First-principles data

MS2 run on Pb3Hg2S3Te2 (space group I-4m2, no. 119) (remark: doubtful) finished: CBM effective mass = 0.48 mₑ
vdW-DF3-opt1 run on Sr2Rh2GeSi (space group P4mm), -3% biaxial strain in the (001) plane (remark: doubtful) finished: strain energy = 17.00 meV/atom
PBEsol run on Zr3SiAs (space group Cmcm, no. 63) finished: frequency of the lowest Γ-point optical mode (negative values denote imaginary frequencies) = 75.75 cm⁻¹
optPBE-vdW run on CoP2O6 (space group P-31m, no. 162) (remark: not the ground state) finished: elastic stiffness constant C44 = 63.75 GPa, maximum site-projected spin moment = 2.649 μB, Poisson's ratio νH in the Hill approximation = 0.265, speed of sound (longitudinal, polycrystalline) = 8.466 km s⁻¹, polycrystalline shear wave velocity = 4.789 km s⁻¹, Debye temperature derived from elastic moduli = 764.8 K
PBEsol run on Ba2MnZnO2SeS (space group P3m1, no. 156) finished: directionally averaged hole effective mass (harmonic mean) = 0.475 mₑ, maximum site-projected spin moment = 4.199 μB
PBEsol run on In2Ga2N3As (space group Pm, no. 6) finished: density of states within about 0.2 eV of the Fermi energy = 0.110 states/eV per atom
HSE06 run on TaZnAl2 (space group I-4m2, no. 119) (remark: without LO-TO splitting) finished: highest Γ-point phonon frequency = 370 cm⁻¹
vdW-DF-C09 run on V2ReS6 (space group Cm, no. 8), in the Ta2ReS6 lattice finished: density of states within about 0.2 eV of the Fermi energy = 0.442 states/eV per atom
PBEsol run on L12 Fe3Ga (space group Pm-3m), +2% uniaxial strain along [110] finished: average volume per atom = 11.7 Å3/atom; vs observed: unstrained Fe3Ga (Pm-3m): volume 12.67 Å³/atom (diffraction)
PBEsol run on Ta4Mo3 (space group P6/mmm, no. 191) finished: frequency of the lowest Γ-point optical mode (negative values denote imaginary frequencies) = 90.90 cm⁻¹
TM run on Mn2TaS4 (space group C2/m, no. 12) finished: density of states within about 0.2 eV of the Fermi energy = 0.659 states/eV per atom, degree of spin polarisation around EF = -19.19 %, maximum site-projected spin moment = 2.579 μB
r2SCAN run on μ-Nb6Fe7 (space group R-3m, no. 166) finished: ρ = 8.362 g cm⁻³, ⟨dNN⟩ = 2.573 Å, lattice parameter a = 4.916 Å, unit cell dimension c = 27.00 Å, average first-shell bond length around the Fe site = 2.665 Å
r2SCAN run on ordered InP0.5As0.5 (space group P-4m2, no. 115) finished: average volume per atom = 27.1 Å3/atom
HSE06 run on Ca2V3O8 (space group C2/m, no. 12), ε_biax = +1.5% in the (001) plane finished: calculated Eg = 2.56 eV
HSE06 run on Ti2Ag3Al3 (space group Pmmm, no. 47) finished: calculated Eg = 0.00 eV
HSE12s run on ReAu3Cu (space group C2/c, no. 15), ε_biax = -2% in the (100) plane finished: density of states within about 0.2 eV of the Fermi energy = 0.268 states/eV per atom, degree of spin polarisation around EF = 20.60 %, maximum site-projected spin moment = 2.331 μB